Simulation summary

PBE run on SnSi₂ [P3m1] finished: V/N = 25.0 A^3/atom
PBEsol run on V₆As₅P [P-62m], at 3 GPa finished: V/N = 14.1 A^3/atom
r²SCAN run on MnBaSb₂ [I4/mmm], at 4 GPa finished: V/N = 28.5 A^3/atom [observed: MnBaSb2 (I4/mmm) at ambient pressure: volume 31.22 Å³/atom (diffraction)]
Tersoff (force field) run on SiO₂ [P6₂22], +1% biaxial strain in the (0001) plane finished: V/N = 14.4 A^3/atom [observed: unstrained SiO2 (P6222): volume 13.23 Å³/atom (diffraction)]
SevenNet-0 (machine-learned potential) run on ordered Ta₀.₂₅Nb₀.₇₅O₂ [Cmmm] finished: V/N = 12.2 A^3/atom
SevenNet-0 (machine-learned potential) run on diamond-cubic Ge [Fd-3m] finished: V/N = 23.8 A^3/atom [observed: volume 22.64 Å³/atom (298 K, diffraction)]
PBE run on AlNiWRu [F-43m] finished: V/N = 13.6 A^3/atom
PBEsol run on CoBaS₂ [P4/nmm] finished: V/N = 20.2 A^3/atom [observed: volume 23.32 Å³/atom (diffraction)]